1. Sr2BiAlO6 (I4/m): r²SCAN mean atomic volume 13 Å³ per atom
2. PuAsN (Cmcm): r²SCAN mean atomic volume 18 Å³ per atom
3. CsHgGa2I8 (P-3): r²SCAN+rVV10 mean atomic volume 42 Å³ per atom
4. Hf7Co2Sn2 (Imm2): r²SCAN mean atomic volume 20 Å³ per atom
5. K2NaInH6 (Fm-3m): r²SCAN mean atomic volume 15 Å³ per atom
6. Cs6H2ClF3 (C2/m): r²SCAN+rVV10 mean atomic volume 30 Å³ per atom
7. Pd2NiAl (I4/mmm): r²SCAN mean atomic volume 13 Å³ per atom
8. NiGeSe (P21/c): r²SCAN mean atomic volume 17 Å³ per atom
9. Sc4Hf2C3S3 (C2/c): r²SCAN mean atomic volume 15 Å³ per atom
10. CsRb2CdCl5 (I4/mcm): r²SCAN+rVV10 mean atomic volume 32 Å³ per atom
11. Li3ScCd4 (P4/mmm): r²SCAN mean atomic volume 19 Å³ per atom
12. Sr6Ca7 (R-3m): r²SCAN mean atomic volume 51 Å³ per atom
13. MgPtZn (Amm2): r²SCAN mean atomic volume 15 Å³ per atom
14. Li2PmNpO6 (R-3): r²SCAN mean atomic volume 13 Å³ per atom
15. Y2Ir4AlGe3 (P-4m2): r²SCAN mean atomic volume 18 Å³ per atom
16. CaNiGe (I41md): r²SCAN mean atomic volume 20 Å³ per atom
17. V2CoPd9 (P4/mmm): r²SCAN mean atomic volume 14 Å³ per atom
18. Th2Np2N7 (Fd-3m): r²SCAN mean atomic volume 15 Å³ per atom
19. Rb3La2PaSe6 (C2/m): r²SCAN+rVV10 mean atomic volume 33 Å³ per atom
20. SrS3O10 (P21/c): r²SCAN mean atomic volume 15 Å³ per atom
21. Ca2SnBi6 (C2/m): r²SCAN+rVV10 mean atomic volume 31 Å³ per atom
22. Ag4SnSb (P4/mmm): r²SCAN mean atomic volume 20 Å³ per atom
23. NaCdIn2 (Cmcm): r²SCAN mean atomic volume 26 Å³ per atom
24. K2PuCl5 (Pnma): r²SCAN+rVV10 mean atomic volume 27 Å³ per atom [measured: volume = 27.54 Å³/atom (diffraction)]
25. C7H13Br3OTe (P-1): r²SCAN+rVV10 mean atomic volume 12 Å³ per atom
26. K2SnS6O21 (P-3): r²SCAN mean atomic volume 15 Å³ per atom
27. Zr4NbNi5Sn5 (R3m): r²SCAN mean atomic volume 19 Å³ per atom
28. Ag2GaSn (P4/mmm): r²SCAN mean atomic volume 19 Å³ per atom
29. GaF3·3H2O (R3m): r²SCAN+rVV10 mean atomic volume 9 Å³ per atom
30. Pt5Zn4Al (P4/mmm): r²SCAN mean atomic volume 14 Å³ per atom
31. PtCu6 (R-3m): r²SCAN mean atomic volume 12 Å³ per atom
32. (H3O)Cl·5H2O (Pbcm): r²SCAN+rVV10 mean atomic volume 8 Å³ per atom